DFT-r2SCAN predicts that Li3Mg2SbTe2 (I-4m2) has a net magnetic moment μ of 0.0 μB per atom.
r2SCAN+rVV10 gives chromium thiobromide (CrSBr) (Pmmn) a volume of 22 Å³ per atom.
VASP (PBEsol) gives a 4H-SiC crystal grown in hydrogen (10^−1 bar, 1200 °C, anion share 1) with Al incorporated at 10^17.9 cm⁻³ (remark: hydrogen from H2 or its compound with the anion, whichever gives it the lower chemical potential; an upper limit) a log10 of the compensating charge density in cm⁻³ of 12.
DFT-r2SCAN gives GdOSe (I4/mmm) a net magnetic moment μ of 0.0 μB per atom.
the learned potential PET-OMATPES, at its own relaxed structure and not DFT's gives CoPtGa2 (Fm-3m) a volume V after geometry optimisation with a machine-learned force field of 13.55 Å³ per atom, a MLIP formation energy (MLIP-relaxed structures) of -0.381 eV atom⁻¹ and a machine-learned force field energy above the hull of competing phases at MLFF-optimised geometries of 95 meV atom⁻¹.
In the lab, KZnF3 (Pm-3m) shows a density of 4.024 g/cm³ (cubic perovskite, 295 K, X-ray density). DFT-r2SCAN predicts that perovskite potassium zinc trifluoride has a calculated density of 4.05 g/cc, an energy relative to competing phases of -30 meV atom⁻¹ and an E_coh per atom of 3.83 eV atom⁻¹.
DFT-r2SCAN gives RaBaMgH6 (P3m1) a net magnetic moment μ of 0.0 μB per atom.
VASP (PBEsol with hybrid band edges) predicts that 10^17.4 cm⁻³ Ga-doped 4H-SiC from growth at 1400 °C and anion share 0.5 (remark: in holes, at the solubility limit) has a common logarithm of the doping limit per cubic centimetre of 14.66.
DFT-r2SCAN gives ThCu2P2 (P-3m1) (face: (0 0 1)) a {0001} Wulff area fraction of 21 %.
r2SCAN+rVV10 predicts that HgCd2Br4Cl2 (R-3m) has a volume of 28 Å³ per atom.
r2SCAN+rVV10 predicts that the Cs2CeB6O12(0001) surface (R-3) has a γ_surf of 0.2 J m⁻².
DFT-PBE predicts that CaPb3 (Pm-3m) has a heat of formation of -0.3 eV atom⁻¹.
Experiment gives KAuF4 (I4/mcm) a density of 5.07 g/cm³ (KBrF4 type, powder, X-ray density). DFT-r2SCAN gives potassium tetrafluoroaurate(III) (KAuF4) (I4/mcm) a calculated density of 5.07 g/cc, an energy relative to competing phases of -109 meV atom⁻¹ and an E_coh per atom of 3.26 eV atom⁻¹.
HSE (25% exact exchange, 33% in cubic BN) gives BAs (dopant: Be, doping density: 10^19.67/cm³, growth: 875 °C at anion share 0.6) an acceptor ionisation energy of 0.0488 eV.
DFT-r2SCAN predicts that CuZr3PS4 (P2/m) has a calculated band-gap energy of 0.0 eV.
DFT-r2SCAN predicts that Rh3CuSn2 (P-3m1) has a calculated density of 10.97 g/cc, an energy relative to competing phases of 43 meV atom⁻¹, an E_coh per atom of 4.79 eV atom⁻¹ and a Fermi-level density of states of 0.71 per eV per atom.
r2SCAN+rVV10 gives ZrAgAu (Cmcm) (remark: the magnetic order is undecided) a net magnetic moment μ of 0.1 μB per atom.
DFT-r2SCAN gives the (112) surface of HfIrSi (Pnma) a WF of 4.4 eV.
HSE06+D3 gives ThS2Cl2 (C2/m) a calculated smallest direct gap of 2.95 eV, a calculated density of 4.53 g/cc and an energy relative to competing phases of 78 meV atom⁻¹.
Experimentally, LaSF (P4/nmm) has a volume of 18.96 Å³/atom (diffraction). DFT-r2SCAN gives PbFCl-type lanthanum sulfofluoride a volume of 19 Å³ per atom.
DFT-r2SCAN gives Mg2SnO4 (P4122) a calculated band-gap energy of 3.8 eV.
r2SCAN, against HSE06's band edges predicts that S on Cl's site in Li4NCl (R-3m) has a position of the defect's donor level below E_CBM of 2.84 eV, an acceptor ionization energy of 0.57 eV and a depth of the defect's deepest level from the nearer band edge of 0.57 eV.
DFT-r2SCAN gives BaCaNi2Si2 (Pmc2_1) a net magnetic moment μ of 0.0 μB per atom.
DFT-r2SCAN gives LaPa3As (I4/mmm) a heat of formation of -0.5 eV atom⁻¹.